Computed values

Task: estimate the DFT (r2SCAN) result for gallium substituting for tin in ordered Sn0.25Si0.75C (P-43m) (site fraction 1/8).
Answer: lattice constant a 4.514 Å, average distance from the dopant site to its 4 nearest neighbors 2.012 Å and volumetric strain based on volume per atom -0.800 %

Task: estimate the DFT (LDA) result for a 2D sheet of ordered Bi2S0.5Se2.5 (C2/m) (1 ML).
Answer: computed minimum vertical band gap 1.173 eV

Task: estimate the revPBE+D3(BJ) result for the (10-10) surface plane of GaN (11.0 Å thick film).
Answer: electron affinity (EA) 3.86 eV
In experiments on it, the electron affinity is 4.06 eV ((10-10) face, scanning tunnelling spectroscopy in vacuum).

Q: What does SCAN give for a neutral Ge vacancy (site 2 of 4) in Sn2Ge2SSe3 (Pm) (32-atom cell, from the pure elements) (remark: doubtful: it includes the strain energy of another functional's geometry)?
A: The formation energy E_f is 1.32 eV.

Q: What does DFT (r2SCAN) give for a neutral platinum vacancy in Ru3Pt (Imm2) (supercell of 36 atoms, under ruthenium-rich conditions)?
A: The formation energy E_f is 2.26 eV.

Task: estimate the DFT (r2SCAN) result for CoCu5 (P2/m).
Answer: net magnetic moment μ 0.29 μB per atom

Q: What does HSE06@PBE give for a 2D sheet of In2GaS3?
A: The computed band gap Eg is 2.65 eV.

Q: What does rSCAN give for CsCl-type RuSi?
A: The density of states N(E) averaged over approximately EF ± 0.4 eV is 0.128 states/eV per atom.